compound; symmetry; system; method; atomic volume [A^3/atom]; observed
monoclinic Hf₅Zr₂N₇; No. 12; (010) in-plane biaxial strain of +1%; PET-OMAD-S (machine-learned potential); 12; -
hexagonal WReTe₄; No. 187; -; rev-vdW-DF2; 26; -
cubic MgZn; No. 221; -; DFT (PBEsol); 17; -
Ba2SnTiO6; Amm2; +1.5% uniaxial strain along [010]; DFT (PBEsol); 14; -
rhombohedral Gd₃PtAu₆B₂; No. 166; -; PBE+U; 19; -
4H-carborundum; No. 186; (0001) in-plane biaxial strain of +2.4%; DFT (PBE); 11; unstrained SiC (R3m): volume 10.33 Å³/atom (diffraction)
rhombohedral PdIn; No. 166; -; r2SCAN+rVV10; 18; -
tetragonal NiAg₂Al₃; No. 123; (001) in-plane biaxial strain of +0.75%; DFT (PBEsol); 15; -